Y3PdMg2 (space group P4/mmm)
functional: PBEsol
remark: without LO-TO splitting
highest-frequency Γ mode without LO–TO splitting: 233 cm^-1

NbMoN (space group P4/nmm), +2% biaxial strain in the (001) plane, other dimensions held
functional: PBEsol
remark: without LO-TO splitting
highest-frequency Γ mode without LO–TO splitting: 577 cm^-1

Mg6InAl (space group Amm2)
functional: PBEsol
remark: without LO-TO splitting
highest-frequency Γ mode without LO–TO splitting: 261 cm^-1

CsRb2KH4 (space group Cmmm)
functional: PET-OMAD-S (machine-learned potential)
remark: without LO-TO splitting
highest-frequency Γ mode without LO–TO splitting: 699 cm^-1

Hf2SnSiO8 (space group Cmm2)
functional: PBEsol
remark: without LO-TO splitting
highest-frequency Γ mode without LO–TO splitting: 813 cm^-1

GeSn10C (space group P3m1)
functional: PET-OMat-S (machine-learned potential)
remark: without LO-TO splitting
highest-frequency Γ mode without LO–TO splitting: 496 cm^-1

L12 Pd3Sn (space group Pm-3m)
functional: PET-OMat-S (machine-learned potential)
remark: without LO-TO splitting
highest-frequency Γ mode without LO–TO splitting: 190 cm^-1

Rb2TaSI5 (space group I4mm), on the lattice of Rb2TaSBr5
functional: PET-OMAD-S (machine-learned potential)
remark: without LO-TO splitting
highest-frequency Γ mode without LO–TO splitting: 472 cm^-1

K2TlCl3 (space group Immm), +1.5% biaxial strain in the (100) plane
functional: r2SCAN
remark: without LO-TO splitting
highest-frequency Γ mode without LO–TO splitting: 145 cm^-1

LuMoN3 (space group Cmcm)
functional: r2SCAN
remark: without LO-TO splitting
highest-frequency Γ mode without LO–TO splitting: 936 cm^-1

Ni3N (space group P-6m2), on the lattice of Mn3N
functional: PBEsol
remark: without LO-TO splitting
highest-frequency Γ mode without LO–TO splitting: 582 cm^-1

zinc-blende GaN (space group F-43m), +1% biaxial strain in the (110) plane
functional: PBEsol
remark: without LO-TO splitting
highest-frequency Γ mode without LO–TO splitting: 529 cm^-1
measured: unstrained GaN (F-43m): highest zone-centre phonon 552 cm⁻¹

In3PAsBi (space group Imm2)
functional: r2SCAN
remark: without LO-TO splitting
highest-frequency Γ mode without LO–TO splitting: 281 cm^-1

CaMgZn2Al2 (space group P-3m1)
functional: PBEsol
remark: without LO-TO splitting
highest-frequency Γ mode without LO–TO splitting: 296 cm^-1

HfTaSi (space group Ima2)
functional: PBEsol
remark: without LO-TO splitting
highest-frequency Γ mode without LO–TO splitting: 396 cm^-1

Hf2Ta3MoC6 (space group P-3m1)
functional: PBEsol
remark: without LO-TO splitting
highest-frequency Γ mode without LO–TO splitting: 699 cm^-1

Pt2B (space group P63/mmc), +1.5% biaxial strain in the (0001) plane
functional: HSE06
remark: without LO-TO splitting
highest-frequency Γ mode without LO–TO splitting: 498 cm^-1

Ge5Si3C2 (space group R3m)
functional: r2SCAN
remark: without LO-TO splitting
highest-frequency Γ mode without LO–TO splitting: 651 cm^-1

Al3NPAs (space group Imm2), +0.5% uniaxial strain along [010]
functional: PBEsol
remark: without LO-TO splitting
highest-frequency Γ mode without LO–TO splitting: 505 cm^-1

ZrMo2SiC4 (space group P3m1), -0.5% biaxial strain in the (10-10) plane
functional: PBEsol
remark: without LO-TO splitting
highest-frequency Γ mode without LO–TO splitting: 760 cm^-1

Mg2SnO4 (space group Pbam)
functional: PBEsol
remark: without LO-TO splitting
highest-frequency Γ mode without LO–TO splitting: 678 cm^-1

Mo3Cr (space group Immm), +2% biaxial strain in the (001) plane, other dimensions held
functional: PBEsol
remark: without LO-TO splitting
highest-frequency Γ mode without LO–TO splitting: 266 cm^-1

α-WCl6, at 8 GPa
functional: rev-vdW-DF2
remark: without LO-TO splitting
highest-frequency Γ mode without LO–TO splitting: 434 cm^-1
measured: WCl6 (R-3) at ambient pressure: highest zone-centre phonon 409 cm⁻¹ (powder, 295 K, FT-Raman)

Y3FeZn2 (space group P4/mmm)
functional: r2SCAN
remark: without LO-TO splitting
highest-frequency Γ mode without LO–TO splitting: 160 cm^-1

Cs2H2SSe (space group Pm)
functional: PBEsol
remark: without LO-TO splitting
highest-frequency Γ mode without LO–TO splitting: 2568 cm^-1

Ti2TaPd3Ge3 (space group Amm2)
functional: PET-OMAD-S (machine-learned potential)
remark: without LO-TO splitting
highest-frequency Γ mode without LO–TO splitting: 267 cm^-1

LaInO3 (space group P63/mmc)
functional: r2SCAN+D3(BJ)
remark: without LO-TO splitting
highest-frequency Γ mode without LO–TO splitting: 642 cm^-1

wurtzite CdS (space group P63mc), -2.25% uniaxial strain along [1-100]
functional: PET-OMAD-S (machine-learned potential)
remark: without LO-TO splitting
highest-frequency Γ mode without LO–TO splitting: 297 cm^-1
measured: CdS (F-43m): highest zone-centre phonon 246 cm⁻¹ (film, 4.1 nm, 100 K, in situ resonant Raman)

NbMoSSe3 (space group P3m1)
functional: GFN1-xTB (tight binding)
remark: doubtful: it relaxed to a cell whose proportions differ from the given one's by over 8%; without LO-TO splitting
highest-frequency Γ mode without LO–TO splitting: 350 cm^-1

SrAg2Al2 (space group I4/mmm)
functional: PBEsol
remark: without LO-TO splitting
highest-frequency Γ mode without LO–TO splitting: 305 cm^-1

NbCu5 (space group F-43m)
functional: PBEsol
remark: without LO-TO splitting
highest-frequency Γ mode without LO–TO splitting: 399 cm^-1

MgZn5S4Te2 (space group P3m1)
functional: r2SCAN
remark: without LO-TO splitting
highest-frequency Γ mode without LO–TO splitting: 343 cm^-1